DFT results

Mg3CdTe4 in P-43m, at 4 GPa | PET-OMat-S (machine-learned potential) | orientation-averaged phonon thermal conductivity at 300 K 2.323 W m-1 K-1 | mean κ_lat of the monoisotopic crystal at T = 300 K 2.347 W m-1 K-1
Al₂O₃ in R3m, no. 160 | PET-MAD-S 1.6 (machine-learned potential) | orientation-averaged phonon thermal conductivity at 300 K 15.90 W m-1 K-1 | phonon thermal conductivity perpendicular to the c-axis at 300 K 14.96 W m-1 K-1 | c-axis phonon thermal conductivity κph at T = 300 K 17.78 W m-1 K-1 | mean κ_lat of the monoisotopic crystal at T = 300 K 15.91 W m-1 K-1 [measured: Al2O3 (alumina): thermal conductivity = 30 W/(m K) (ceramic, 298 K); Al2O3 (corundum, R-3c): thermal conductivity = 0.3 W/(cm K), or 30 W/(m K) (in the basal plane, 298 K); Al2O3 (sapphire, R-3c): thermal conductivity = 40 W/(m K) (single crystal, along c, 298 K)]
Sr2BN2Br in R-3m | DFT-r2SCAN (remark: doubtful: two programs disagree under PBEsol) | orientation-averaged phonon thermal conductivity at 300 K 5.264 W m-1 K-1 | phonon thermal conductivity perpendicular to the c-axis at 300 K 6.341 W m-1 K-1 | mean κ_lat of the monoisotopic crystal at T = 300 K 5.329 W m-1 K-1
InGaBP3 in P3m1, -2% uniaxial strain along [0001] | PET-OMat-S+D3(BJ) (machine-learned potential) | orientation-averaged phonon thermal conductivity at 300 K 7.651 W m-1 K-1 | phonon thermal conductivity perpendicular to the c-axis at 300 K 8.177 W m-1 K-1 | c-axis phonon thermal conductivity κph at T = 300 K 6.599 W m-1 K-1 | mean κ_lat of the monoisotopic crystal at T = 300 K 7.713 W m-1 K-1
Zn₃HgS₄ in P4̄3m, no. 215 | DFT-r2SCAN | orientation-averaged phonon thermal conductivity at 300 K 4.336 W m-1 K-1 | mean κ_lat of the monoisotopic crystal at T = 300 K 4.485 W m-1 K-1
Al₃BP₄ in P6₃mc, no. 186 | DFT-r2SCAN | orientation-averaged phonon thermal conductivity at 300 K 71.01 W m-1 K-1 | phonon thermal conductivity perpendicular to the c-axis at 300 K 70.05 W m-1 K-1 | c-axis phonon thermal conductivity κph at T = 300 K 72.93 W m-1 K-1 | mean κ_lat of the monoisotopic crystal at T = 300 K 71.20 W m-1 K-1
Mg2CdZn2O5 in R-3m, +0.75% uniaxial strain along [1-100] | DFT-r2SCAN (remark: doubtful: the result may have an error that comes from the set-up or the analysis) | orientation-averaged phonon thermal conductivity at 300 K 6.385 W m-1 K-1 | phonon thermal conductivity perpendicular to the c-axis at 300 K 7.208 W m-1 K-1 | c-axis phonon thermal conductivity κph at T = 300 K 4.740 W m-1 K-1 | mean κ_lat of the monoisotopic crystal at T = 300 K 6.492 W m-1 K-1
LiO in P-62m, at 6 GPa | PET-OMat-S (machine-learned potential) | orientation-averaged phonon thermal conductivity at 300 K 7.600 W m-1 K-1 | phonon thermal conductivity perpendicular to the c-axis at 300 K 6.614 W m-1 K-1 | c-axis phonon thermal conductivity κph at T = 300 K 9.574 W m-1 K-1 | mean κ_lat of the monoisotopic crystal at T = 300 K 7.630 W m-1 K-1
SrCa₂Mg₆N₆ in P3̄1m, no. 162 | DFT-r2SCAN | orientation-averaged phonon thermal conductivity at 300 K 9.681 W m-1 K-1 | phonon thermal conductivity perpendicular to the c-axis at 300 K 10.37 W m-1 K-1 | c-axis phonon thermal conductivity κph at T = 300 K 8.305 W m-1 K-1 | mean κ_lat of the monoisotopic crystal at T = 300 K 9.834 W m-1 K-1
SrO₂ in Pna2₁, no. 33 | DFT-PBEsol | orientation-averaged phonon thermal conductivity at 300 K 4.111 W m-1 K-1 | mean κ_lat of the monoisotopic crystal at T = 300 K 4.117 W m-1 K-1
SrMg2N2 in P-3m1, +1% biaxial strain in the (0001) plane | PET-OMAD-S+D3(BJ) (machine-learned potential) | orientation-averaged phonon thermal conductivity at 300 K 12.00 W m-1 K-1 | phonon thermal conductivity perpendicular to the c-axis at 300 K 13.26 W m-1 K-1 | c-axis phonon thermal conductivity κph at T = 300 K 9.482 W m-1 K-1 | mean κ_lat of the monoisotopic crystal at T = 300 K 12.22 W m-1 K-1
zinc-blende CdTe in F-43m | DFT-PBEsol | orientation-averaged phonon thermal conductivity at 300 K 6.623 W m-1 K-1 | mean κ_lat of the monoisotopic crystal at T = 300 K 6.784 W m-1 K-1 [measured: thermal conductivity = 0.06 W/(cm K) (300 K)]
Sr₂CaMg₆Sb₆ in P3̄1m, no. 162 | DFT-r2SCAN | orientation-averaged phonon thermal conductivity at 300 K 4.934 W m-1 K-1 | phonon thermal conductivity perpendicular to the c-axis at 300 K 5.027 W m-1 K-1 | c-axis phonon thermal conductivity κph at T = 300 K 4.750 W m-1 K-1 | mean κ_lat of the monoisotopic crystal at T = 300 K 4.995 W m-1 K-1
gamma-InSe in R3m, -1% biaxial strain in the (0001) plane | PET-OMat-S+D3(BJ) (machine-learned potential) | orientation-averaged phonon thermal conductivity at 300 K 6.940 W m-1 K-1 | phonon thermal conductivity perpendicular to the c-axis at 300 K 9.706 W m-1 K-1 | c-axis phonon thermal conductivity κph at T = 300 K 1.410 W m-1 K-1 | mean κ_lat of the monoisotopic crystal at T = 300 K 7.069 W m-1 K-1 [measured: unstrained InSe (γ, R3m): thermal conductivity = 0.76 W/(m K) (along c), thermal conductivity = 8.5 W/(m K) (in the basal plane)]
cubic HgTe in F4̄3m, no. 216, +1% uniaxial deformation along [111] | DFT-r2SCAN | orientation-averaged phonon thermal conductivity at 300 K 1.257 W m-1 K-1 | phonon thermal conductivity perpendicular to the c-axis at 300 K 1.239 W m-1 K-1 | c-axis phonon thermal conductivity κph at T = 300 K 1.294 W m-1 K-1 | mean κ_lat of the monoisotopic crystal at T = 300 K 1.260 W m-1 K-1 [measured: unstrained HgTe (F-43m): thermal conductivity = 2.5 W/(m K) (300 K); unstrained HgTe (sphalerite, F-43m): thermal conductivity = 2 W/(m K) (300 K)]
Mg₃CdO₄ in Imm2, no. 44 | DFT-r2SCAN (remark: doubtful: two programs disagree under PBEsol) | orientation-averaged phonon thermal conductivity at 300 K 10.59 W m-1 K-1 | mean κ_lat of the monoisotopic crystal at T = 300 K 10.82 W m-1 K-1
GaAl₅N₆ in P3m1, no. 156, -2% uniaxial deformation along [0001] | PET-OMat-S (machine-learned potential) | orientation-averaged phonon thermal conductivity at 300 K 121.2 W m-1 K-1 | phonon thermal conductivity perpendicular to the c-axis at 300 K 149.1 W m-1 K-1 | c-axis phonon thermal conductivity κph at T = 300 K 65.37 W m-1 K-1 | mean κ_lat of the monoisotopic crystal at T = 300 K 125.2 W m-1 K-1
Ga2Al3P5 in R3m | PET-OMat-S+D3(BJ) (machine-learned potential) | orientation-averaged phonon thermal conductivity at 300 K 45.45 W m-1 K-1 | phonon thermal conductivity perpendicular to the c-axis at 300 K 54.08 W m-1 K-1 | mean κ_lat of the monoisotopic crystal at T = 300 K 46.71 W m-1 K-1
MgZnO2 in P4/nmm, 4 + 4 superlattice | DFT-PBEsol | orientation-averaged phonon thermal conductivity at 300 K 9.816 W m-1 K-1 | phonon thermal conductivity perpendicular to the c-axis at 300 K 10.30 W m-1 K-1 | c-axis phonon thermal conductivity κph at T = 300 K 8.844 W m-1 K-1 | mean κ_lat of the monoisotopic crystal at T = 300 K 10.00 W m-1 K-1
Mg3HgS4 in P-43m, at 4 GPa | PET-MAD-S 1.6 (machine-learned potential) | orientation-averaged phonon thermal conductivity at 300 K 4.276 W m-1 K-1 | mean κ_lat of the monoisotopic crystal at T = 300 K 4.351 W m-1 K-1
2H-AgAlO₂, [112̄0]–[0001] shear strain: +1.12% | PET-OMat-S (machine-learned potential) | orientation-averaged phonon thermal conductivity at 300 K 34.27 W m-1 K-1 | phonon thermal conductivity perpendicular to the c-axis at 300 K 35.99 W m-1 K-1 | c-axis phonon thermal conductivity κph at T = 300 K 30.85 W m-1 K-1 | mean κ_lat of the monoisotopic crystal at T = 300 K 34.77 W m-1 K-1
CaMg₇Se₈ in F4̄3m, no. 216 | DFT-r2SCAN | orientation-averaged phonon thermal conductivity at 300 K 7.643 W m-1 K-1 | mean κ_lat of the monoisotopic crystal at T = 300 K 8.003 W m-1 K-1
SnSi₄C₅ in R3m, no. 160 | DFT-r2SCAN (remark: doubtful) | orientation-averaged phonon thermal conductivity at 300 K 133.4 W m-1 K-1 | c-axis phonon thermal conductivity κph at T = 300 K 51.45 W m-1 K-1 | mean κ_lat of the monoisotopic crystal at T = 300 K 165.5 W m-1 K-1
YScInN₃ in P3m1, no. 156, (101̄0) in-plane biaxial strain of -2.25% | PET-MAD-S 1.6 (machine-learned potential) | orientation-averaged phonon thermal conductivity at 300 K 11.46 W m-1 K-1 | phonon thermal conductivity perpendicular to the c-axis at 300 K 12.12 W m-1 K-1 | c-axis phonon thermal conductivity κph at T = 300 K 10.15 W m-1 K-1 | mean κ_lat of the monoisotopic crystal at T = 300 K 11.47 W m-1 K-1